Compound  Space group  Theory  Remark  Result  measured
CeScSi (cerium scandium silicide)  I4/mmm  PBEsol  -  density of states within about 0.2 eV of the Fermi energy 3.100 states/eV per atom; spin polarisation of the electronic states near the Fermi level 50.59 %; max. atomic spin moment m_s 0.689 μ_B  CeScSi (P-1): ordered moment 1.51 μB (for Ce, 1.5 K, neutron powder diffraction)
La3Al4Ge2 (lanthanum aluminum germanide)  P-62m  HSE06  doubtful: it includes the strain energy of another functional's geometry  E_f -0.7 eV/atom  -